Computed values

Within B3LYP, tetragonal Ba2 Cu1 O7 Si2 (P-42_1m) (remark: doubtful) is found to have a calculated widest gap near the Fermi level of 3.399 eV.
A (010) film of Ag5Cu (about 8 Å thick ({11-20} on the underlying hexagonal axes), with Cd for the outermost Ag) was studied in BEEF-vdW, where its density of states within about 0.2 eV of the Fermi level equals 0.307 states/eV per atom.
Within r2SCAN, a neutral Cu vacancy in ZrNi4Cu (F-43m) (24-atom cell) is found to have a density of states within about 0.4 eV of the Fermi level of 0.712 states/eV per atom.
The (100) surface of orthorhombic Al1 Mn1 (Pmma) (14.9 Å thin film) was studied in PBEsol, where its surface energy equals 1.94 J/m².
Within r²SCAN+D3(BJ), 4H-NbSe2 (P-6m2) is found to have a lattice constant a of 3.462 Å and a lattice constant c of 25.32 Å. In the lab, it shows a = 3.44, c = 25.24 Å (4Ha).
Within LDA, a Pb_Ga center in hexagonal Ga1 Mo3 Se3 (P6_3/m) (sublattice concentration 1/4) (remark: doubtful: it includes the strain energy of another functional's geometry) is found to have a substitution energy of 0.20 eV.
The (11-20) surface of MnNiSn (P63/mmc) (4.3 Å film) was studied in PBEsol, where its work function equals 4.57 eV.
Within HSE06, a neutral Mg_Ba center in rhombohedral Ag1 Ba1 Ga1 Mg1 (R3m) (32-site supercell) is found to have a density of states within about 0.4 eV of the Fermi level of 0.422 states/eV per atom.
The (100) surface of Sc4FeRh3 (I4/mmm) (4.5 Å film) was studied in r2SCAN (remark: doubtful), where its work function equals 3.43 eV.
Within r2SCAN, TaNb2Si4Ge2 (P1) is found to have an energy of formation of -0.42 eV per atom.
Within HISS, orthorhombic Ru6 Sc5 Ti1 (Cmmm) is found to have a density of states within about 0.4 eV of the Fermi level of 0.457 states/eV per atom.
Within PBEsol, the (001) surface of tetragonal Ni4 P2 Ta1 (P4_2/mnm) (8.7 Å thin film) is found to have a surface energy of 2.33 J/m².
Within PET-OMat-S (machine-learned potential), orthorhombic Ir1 Si1 Y1 (Pnma) is found to have a volume of 18.1 Å³ per atom.
A neutral Rb vacancy (8-fold site) in Rb2As3 (Fmmm) (30-atom cell, Rb-rich) was studied in MACE-MPA-0 (machine-learned potential), where its defect formation energy equals 1.38 eV.
orthorhombic Mo2 N1 (Pmmn) was studied in SevenNet-l3i5 (machine-learned potential), where its volume equals 12.2 Å³ per atom. In experiments on Mo2 N1 (I41/amd), the volume is 11.76 Å³/atom (diffraction).
Within SevenNet-l3i5 (machine-learned potential), the (010) surface of YScIn2N4 (P21/m) (5.0 Å film) is found to have a surface energy of 1.69 J/m².